Ru2Be3Ge (P4/mmm); GGA-PBEsol; magnetization M 0.00 μ_B/atom
ZrSnO4 (#65), temperature: 300; Boltzmann equation in r2SCAN; directionally averaged lattice contribution to the thermal conductivity at room temperature (DFT, r2SCAN) 29.4 W m-1 K-1; lowest principal lattice thermal conductivity at room temperature from the phonon Boltzmann equation with r2SCAN force constants 23.68 W m-1 K-1; anisotropy factor κ_lat(max)/κ_lat(min) at room temperature from the BTE with the r2SCAN meta-GGA 1.66; mean fractional phonon linewidth at room temperature from r²SCAN Boltzmann transport calculations 1.28 %; off-diagonal fraction κ_OD/κ_L at room temperature (BTE, r2SCAN) 1.14 %
Mo2GeAs (#187); r2SCAN, with independent particles; thin-film extinction coefficient (k) at λ = 193 nm 3.00; film refractive index at 193 nm 2.45; film thickness required to reach an optical density of 3 at 193 nm 34 nm
(01-12)-oriented Ag2Te3 surface (#166); r2SCAN+rVV10; surface formation energy 0.42 J/m^2
wurtzite BP (P63mc); r²SCAN; atomic volume 11.7 Å³/atom; vs experiment: BP (F-43m): volume = 11.68 Å³/atom (diffraction)
Mn2CrTi2O8 (#1); r2SCAN+U; computed E_g 0.47 eV
Cs2RbHf3Ge3SbO16 (Cm), (010) surface; r²SCAN (remark: perhaps lowered by a distortion); surface formation energy 1.12 J/m^2
TlNi3ScHf3Te8 (#8), temperature: 300; HSE; c-axis lattice thermal conductivity at room temperature from the Boltzmann transport equation with HSE06 0.09 W m-1 K-1
AlSiP (P3m1); HSE06 with spin-orbit coupling where it matters, averaged at 300 K, over all directions; avg. m_h* at the HSE06 level 0.74 m_0
(11-22)-oriented chromium diboride surface (#194), spin-unpolarized; r²SCAN; surface formation energy 2.86 J/m^2
CuAgAsP3 (#14); r2SCAN+rVV10; computed E_g 0.57 eV
Ag3HgNbO4 (#1); r²SCAN; enthalpy of formation -1.23 eV atom⁻¹